1. RuRhCoAl3 (010) (Amm2), 4.1 Å slab: DFT (LDA) electronic DOS in a window of about ±0.2 eV centered on the Fermi energy 1.125 states/eV per atom
2. ZrCuSiAs (100) (P4/nmm), 7.3 Å slab: DFT-PBEsol average nearest-neighbour interatomic distance 2.481 angstrom, z_max − z_min of the slab's atomic positions 5.988 angstrom, shortest interatomic distance 2.373 angstrom
3. Li2BaSrF6 (P4/mmm): DFT-PBEsol GH 49.17 GPa, Hill-averaged Young's modulus 122.7 GPa, C11 146.6 GPa, C12 51.23 GPa
4. Rb2AgInBr6 (Fm-3m): SCAN (remark: doubtful: it includes the strain energy of another functional's geometry) ΔHf -1.40 eV/atom
5. Ag2F (P-3m1), N_F, 1 of 9 replaced: DFT (LDA) lattice constant a 2.924 angstrom, c 5.532 angstrom, doped-site bond distance d_avg, averaged over the 6 nearest neighbours 2.265 angstrom, change in cell volume per atom -0.298 %
6. Ga8Te2Se3S3 (P3m1), Si_Ga (site 2 of 8), 1 of 24 replaced: PBE+D3(BJ) (remark: doubtful) net spin magnetization integrated over the cell 0.308 Bohr magnetons, max. atomic spin moment ms 0.027 Bohr magnetons
7. GaAlSb2 (010) (Pmc21), 15.0 Å slab: HSE06@PBE VBM depth below vacuum 4.89 eV
8. H4PF (P63mc), v_F^{×}, 36 atoms/cell: DFT-PBE net spin magnetization integrated over the cell 1 Bohr magnetons, max. atomic spin moment ms 0.166 Bohr magnetons
9. Pb2ZrTiO6 (P4mm), vanadium incorporated on the titanium sublattice, 1 of 4 replaced: DFT (LDA) substitution energy 2.30 eV
10. Al2In3GaTe2Se4, freestanding sheet: DFT-PBEsol (remark: doubtful) electron affinity 4.17 eV
11. In2GeSiO7 (Cm), H_i^{×}, 33-atom supercell, elemental reference states: rSCAN (remark: doubtful: it includes the strain energy of another functional's geometry) formation enthalpy 0.80 eV
12. YSc2AlN4 (R3m), v_Sc^{×} (site 2 of 2), 32-atom supercell, elemental reference states: SevenNet-0+D3(BJ) (machine-learned potential) formation enthalpy 8.76 eV
13. rock-salt CsCl (Fm-3m), neutral H interstitial, 32-atom cell: PBE+D3(BJ) net spin magnetization integrated over the cell 1 Bohr magnetons, max. atomic spin moment ms 0.357 Bohr magnetons
14. GeS2 (P42/nmc): PET-OMat-S+D3(BJ) (machine-learned potential) volume 21.6 A^3/atom; vs experimental value: GeS2 (I-42d): volume 22.88 Å³/atom (diffraction)
15. Pt2Bi3Sb (R-3): optB88-vdW electronic DOS in a window of about ±0.4 eV centered on the Fermi energy 0.329 states/eV per atom
16. Hg5Se4Te (I-4m2), (100) surface, 6.6 Å film: DFT-HSE06 VBM depth below vacuum 5.60 eV